DFT results

## CdZn6O7 [No. 160]
WC results
theoretical minimum direct energy gap: 0.220 eV

## CaSr3S4 [No. 123], ε_biax = +3% in the (100) plane, all other strains zero
LDA results
energy difference ΔE with respect to the unstrained lattice: 18.97 meV per atom
average in-plane stress (σxx + σyy)/2 (tensile > 0): 3.777 GPa

## TaPt6Al [No. 123]
HSE06 results
wavenumber of the lowest-lying optical phonon at the Brillouin zone centre (negative if imaginary): 87.11 cm^-1

## Eu2Cu2SiGe [No. 187], cell parameters taken from Ca2Cu2SiGe
r2SCAN results
remark: doubtful: it relaxed to a cell whose proportions differ from the given one's by over 8%
theoretical band gap Eg: 0.00 eV

## Ta2Cu [No. 11]
PBEsol results
V/N: 15.6 Å³ per atom

## Li2In2S3Se [No. 5]
PBEsol results
E_f: -0.93 eV/atom

## α-beryllium monoxide
HSE06 results
theoretical band gap Eg: 9.52 eV
measured: band gap 10.6 eV (wurtzite)

## Cu2Ga2Se3S [No. 5], P = 1 GPa
PBEsol results
wavenumber of the lowest-lying optical phonon at the Brillouin zone centre (negative if imaginary): 63.66 cm^-1